Simulation summary

AgCo in P-6m2, #187 / WC / DOS near EF (about ±0.2 eV) 1.091 states/eV per atom / average band velocity magnitude at EF 3.130 10⁵ m/s / spin polarisation of the electronic states near the Fermi level -72.04 % / max. atomic spin moment ms 1.797 μB
Ga3P2As in P3m1, #156, +1.5% [0001] uniaxial strain / HSE06@PBE / calculated Eg 1.9 eV
Fe2CuSe4 in Fd-3m, #227 / r2SCAN (remark: doubtful: it includes the strain energy of another functional's geometry) / ΔHf -0.2 eV atom⁻¹
VZnSrF7 in C2, #5 / PBE+U / total magnetic moment per atom 0.2 μB/atom
fluorite hafnium oxide / WC / ΔHf -3.5 eV atom⁻¹ [experimental value: HfO2 (phase not stated): formation enthalpy -271.5 kcal/mol (298 K)]
EuGe2-type calcium disilicide in P-3m1, #164, under biaxial strain of -1.5% in the (11-20) plane / LDA (remark: doubtful) / strain energy 3.930 meV/atom
Mn2KCs2F9 in P6_3/mmc, #194 / PBE+U / max. atomic spin moment ms 3.950 μB
AlInO3 in R32, #155 / GW (G0W0@PBE) / calculated lowest direct bandgap 4.261 eV
ZnCdMg2O4 in R3m, #160 / SevenNet-l3i5 (machine-learned potential) / ΔHf -1.9 eV atom⁻¹
silver antimony sulfide in R3m, #160 / PET-OMat-S (machine-learned potential) / bulk modulus K 54 GPa
Cs2O in R-3m / r2SCAN / calculated Eg 0.8 eV [experimental value: band gap 1.65 eV (powder, 4.2 K, optical absorption)]
2H-tungsten diselenide in P6_3/mmc, #194, under biaxial strain of -0.75% in the (0001) plane / LDA / effective mass of electrons 0.43 m0